DFT results

## BaTi2HfO6 (P4/mmm), at 16 GPa
r2SCAN results
change in cell volume: -6.876 %

## Cl1 Nb1 Sb1 (No. 156)
PBE+D3(BJ) results
mean density of states in a window of roughly ±0.2 eV centred on EF: 0.537 states/eV per atom
mean Fermi speed: 4.195 10⁵ m/s

## I1 La1 S4 Sc2 (No. 123)
PET-OMAD-S (machine-learned potential) results
ΔHf: -1.73 eV atom⁻¹

## ordered In0.5Ga0.5P0.25Sb0.25As0.5 (No. 5), +0.5% [010] uniaxial strain
PBE results
average volume per atom: 27.3 A^3/atom

## Cs2 F6 La1 Li1 (No. 225)
SevenNet-0 (machine-learned potential) results
bulk elastic modulus: 33 GPa

## ordered K0.5Na0.5HTe (No. 6)
PBE+D3 results
electron effective mass: 0.31 m_0

## Ti (Im-3m)
PBEsol results
average volume per atom: 16.5 A^3/atom
measured: volume = 17.68 Å³/atom (298 K, diffraction)

## argutite (GeO2)
GW (G0W0 from PBE) results
theoretical bandgap energy: 3.05 eV
measured: band gap = 4.6 eV (rutile)

## Mo1 S1 Se3 V1 (No. 156), with the lattice vectors of TaMoSSe3
r²SCAN+rVV10 results
net spin moment: 0.16 μB per atom

## Nb2 O10 Sb1 V1 (No. 6)
revTPSS results
remark: doubtful: it includes the strain energy of another functional's geometry
ΔHf: -1.99 eV atom⁻¹

## ordered MgSi0.5Ge0.5O3 (No. 146), (0001) biaxial strain, ε = +0.5%
LDA results
average volume per atom: 9.1 A^3/atom

## cubic Laves phase LuAl2 (Fd-3m), on the lattice of ScAl2
r2SCAN results
bulk elastic modulus: 114 GPa